Computed values

At the GFN1-xTB (tight binding) level, SiGe (P$\bar{3}$m1, #164) (remark: without LO-TO splitting) shows an ω$_{max}$(Γ) of 385 cm-1. In experiments on Si0.5Ge0.5 (diamond-type random alloy, Fd-3m), the highest zone-centre phonon is 490 cm⁻¹ (film, 300 K, Raman scattering).
At the r2SCAN level, V$_3$GeN (Cmcm, #63) (+3.6% biaxial strain in the (001) plane) shows a largest V–ligand distance in the first coordination shell of 2.053 Å and a (001) out-of-plane strain of -2.844 %.